Computed values

Compound  Space group  System  measured  Theory  Remark  Computed E$_g$ (direct) [eV]
As$_2$Ga$_4$InP$_3$  No. 160  +2% biaxial strain in the (10-10) plane, other dimensions held  -  PBEsol  -  0.370
HfO$_8$Ti$_3$  No. 12  +2.4% biaxial strain in the (001) plane  -  HSE06  -  3.304
Cl$_2$IK$_3$  No. 187  -  -  PBE  -  3.565
lead dibromide  No. 62  on the lattice of PbCl2  -  HSE06  -  4.040
AlGa$_2$N$_4$Sc  No. 6  -  -  HSE06+D3(BJ)-ATM  -  3.796
magnesium orthosilicate  No. 227  -  Mg2SiO4 (forsterite, Pnma): band gap = 8.4 eV (single crystal)  PBEsol  -  4.650
GaInO$_3$  No. 155  -2.25% biaxial strain in the (0001) plane, other dimensions held  unstrained GaInO3 (β-Ga2O3 type, C2/m): band gap = 3.3 eV (approximate)  PBE+D3(BJ)  -  1.821
As$_2$Ge$_2$Te$_5$  No. 164  -  -  r2SCAN  -  0.320
Pb6S5Se  P-3m1  +2.4% biaxial strain in the (0001) plane  -  PBE0@PBE  -  1.481
CdS$_4$Sc$_2$  No. 82  -  CdS4Sc2 (spinel, Fd-3m): band gap = 2.3 eV  PBEsol  -  2.566
Al$_2$B$_2$InN$_5$  No. 160  -  -  LDA  -  1.020
barium titanium oxide  No. 38  -  BaTiO3 (tetragonal, P4mm): smallest direct gap = 3.05 eV (single crystal, 298 K, from k^2 extrapolation, optical absorption edge)  rSCAN  -  2.927
LaYO3  P3m1  -  -  revPBE  -  4.470
zinc metasilicate  No. 72  +2% biaxial strain in the (100) plane, other dimensions held  -  PBEsol  -  3.376
hafnium orthosilicate  No. 65  -  -  PBE0@PBE  -  4.506
1T-tin(IV) selenide  -  +2% biaxial strain in the (0001) plane, other dimensions held  unstrained SnSe2 (CdI2 type (C6), P-3m1): smallest direct gap = 1.62 eV (direct transition, optical absorption)  LDA  doubtful: the gap is so narrow that the bands may be crossed or inverted  0.290
GeO$_4$Si  No. 65  +2.4% uniaxial strain along [001]  -  GW (G0W0@PBE)  -  5.235
GeSi2N4  Pm  -1.5% biaxial strain in the (100) plane  -  r2SCAN  -  4.227
MgO$_2$Zn  No. 156  -3% uniaxial strain along [0001]  MgO2Zn (alloy, P63mc): band gap = 4.5 eV (film)  GW (G0W0@PBE)  -  3.620
Ga2TeSe  R3m  +2.25% uniaxial strain along [1-100], other dimensions held  GaTe0.5Se0.5 (alloy, monoclinic, C2/m): band gap = 1.8 eV (nanostructure, photoluminescence)  PBE0@PBE  doubtful: the step to a band edge, which was taken from another method's bands, may not hold here  0.940
GeO$_8$Si$_3$  No. 150  +2% biaxial strain in the (0001) plane, other dimensions held  -  HSE06@PBE  -  6.415
O$_6$SnSr$_2$Zr  No. 83  +1% biaxial strain in the (110) plane  -  GLLB-SC  -  6.319
CdMgO$_4$Zn$_2$  No. 156  -  -  LDA  -  0.482
B1 potassium bromide  -  -  band gap = 7.4 eV  PBEsol  -  4.364
Mg$_5$O$_6$Zn  No. 12  -3.6% uniaxial strain along [100], other dimensions held  -  HSE06@PBE  -  6.095
KI  Pm-3m  -  KI (B1 (NaCl-type), Fm-3m): band gap = 6.2 eV  GW (G0W0@PBE)  -  5.477
Al$_3$InN$_4$  No. 6  +4.5% biaxial strain in the (001) plane, other dimensions held  -  HSE06@PBE  -  2.734
Ti₂CaBaO₆  Imm2, #44  -  -  r2SCAN  -  2.739
SnSiS4  I-4  -  -  PBE  -  2.270
As$_3$Ga$_4$P  No. 160  -3% uniaxial strain along [0001]  As3Ga4P (alloy, F-43m): band gap = 1.72 eV (film, photoluminescence)  PW91  -  0.490
CdHg$_2$MgTe$_4$  No. 25  -1.5% uniaxial strain along [001]  -  r2SCAN  -  0.663
Li$_2$NbO$_6$Ta  No. 5  -2.25% biaxial strain in the (001) plane  -  PBE  -  3.780